Task: estimate the LDA result for the (10-10) surface of Hg2SSe (P63mc) (3.8 Å film).
Answer: conduction band minimum below the vacuum level 4.68 eV

Task: estimate the revTPSS result for a Zn substitutional on Ti (ZnTi) in CsCl-type RuTi (25% Zn).
Answer: D(E) averaged from about 0.4 eV below to about 0.4 eV above E_F 0.615 states/eV per atom

Q: What does rev-vdW-DF2 give for a 2D form of beta-MgCl2 (P-3m1, trigonal) (1 layer)?
A: The energy of cleavage is 0.20 J m-2.

Task: estimate the PBE result for a neutral Y vacancy in YNbC2 (R-3m) (28-atom cell, from the pure elements).
Answer: energy of formation 6.45 eV

Q: What does PBE give for a S substitutional on Cl (SCl) in a sheet of ZrNCl (1 in 8) (remark: doubtful)?
A: The vacuum work function is 6.94 eV.

Task: estimate the PBE+D3(BJ) result for a 2D form of hexagonal GaTe (3 layers).
Answer: energy of cleavage 0.31 J m-2

Task: estimate the r²SCAN result for cotunnite-type SrH2.
Answer: cell parameter a 6.349 Å, cell parameter along the b axis 3.843 Å, lattice constant c 7.305 Å, crystal density 3.341 g/cm3, mean nearest-neighbour distance 2.474 Å and minimum distance between any two atoms 2.419 Å
Experiment gives it a = 6.382, b = 3.874, c = 7.322 Å (powder X-ray diffraction, on the paper's own axes) and a density of 3.27 g/cm³ (distorted PbCl2 type).

Q: What does r²SCAN give for Si4SnGe3 (Pm-3m)?
A: The calculated band-gap energy is 0.00 eV.

Q: What does PBE+D3 give for a 2D form of rhombohedral ordered AlSe0.5S0.5 (R3m, rhombohedral) (4 layers) (remark: doubtful)?
A: The conduction band minimum below the vacuum level is 4.13 eV.

Task: estimate the MACE-MPA-0 (machine-learned potential) result for the (010) surface of PtCu5 (Cmmm) (21.5 Å film).
Answer: surface formation energy 1.46 J m-2

Task: estimate the MACE-MPA-0 (machine-learned potential) result for orthorhombic Ni12Al2BiSb (Fmm2, orthorhombic).
Answer: G_VRH 56.11 GPa, isotropic Young's modulus in the Voigt–Reuss–Hill (VRH) scheme 151.1 GPa, maximum zone-centre vibrational frequency of the computational cell 288.8 cm-1, ΔE_mix vs. Pmm2 Ni6AlBi and Pmm2 Ni6AlSb 0.463 meV per atom, ν_VRH 0.347 and longitudinal sound velocity v_l (polycrystalline) 5.109 km/s

Task: estimate the PET-OMat-S (machine-learned potential) result for orthorhombic TiMo2 (Fmmm, orthorhombic).
Answer: volume per atom 15.9 Å^3/atom

Q: What does PBE give for a Bi substitutional on Te (BiTe) (site 1 of 4) in trigonal ordered W0.5Mo0.5STe (P3m1, trigonal) (1 in 12) (remark: doubtful)?
A: The net magnetic moment of the simulation cell (spin only) is 0.000 μ_B and the highest spin magnetic moment among all atomic sites is 0.000 μ_B.

Q: What does HSE06 give for V substituting for Mn in Li2MgMn3O8 (R-3m) (1 in 6)?
A: The calculated HOMO-LUMO energy gap ΔE_HL is 2.094 eV, the net magnetic moment of the simulation cell (spin only) is 16 μ_B and the highest spin magnetic moment among all atomic sites is 2.713 μ_B.

Q: What does PBEsol give for orthorhombic MgAg2 (Cmcm, orthorhombic)?
A: The cell parameter a is 8.804 Å, the cell parameter along the b axis is 4.926 Å and the lattice constant c is 4.766 Å.

Q: What does PBEsol give for zinc-blende HgS (remark: doubtful)?
A: The G_VRH is 13.78 GPa, the isotropic Young's modulus in the Voigt–Reuss–Hill (VRH) scheme is 38.41 GPa, the elastic constant C11 is 68.60 GPa, the elastic constant C12 is 56.05 GPa, the elastic constant C44 is 23.16 GPa and the ν_VRH is 0.394.
Measurements on it find a C11 of 81.3 GPa (cubic), a C12 of 62.2 GPa (cubic) and a C44 of 26.4 GPa (cubic).